DFT results

Pb2HfZrO6 (R3m), +2.4% biaxial strain in the (11-20) plane by DFT (PBE) -> cell volume per atom 15.3 Å³/atom
Fe$_{3}$PtNi$_{4}$ (R-3m), +2.25% biaxial strain in the (0001) plane by EAM (force field) -> cell volume per atom 11.6 Å³/atom
ordered Ni$_{3}$Ge$_{0.5}$Si$_{0.5}$ (P4/mmm), -1% biaxial strain in the (001) plane by DFT (PBEsol) -> cell volume per atom 10.6 Å³/atom
Sr$_{2}$ZrNbO$_{6}$ (P4/mmm) by DFT (PBE) -> cell volume per atom 14.0 Å³/atom
ordered Cu$_{3}$Sn$_{0.5}$Si$_{0.5}$ (Pmm2), -1.2% uniaxial strain along [010] by AM05 -> cell volume per atom 12.7 Å³/atom
ordered In$_{0.75}$Al$_{0.25}$P (Cm), -2.4% uniaxial strain along [001] by vdW-DF-cx -> cell volume per atom 24.5 Å³/atom
cubic K3Bi (Fm-3m), +1% uniaxial strain along [110] by DFT (PBEsol) -> cell volume per atom 39.2 Å³/atom; vs experimental value: unstrained K3Bi (P63/mmc): volume 45.17 Å³/atom (diffraction)
YScO3 (R-3c) by DFT (PBEsol) -> cell volume per atom 12.3 Å³/atom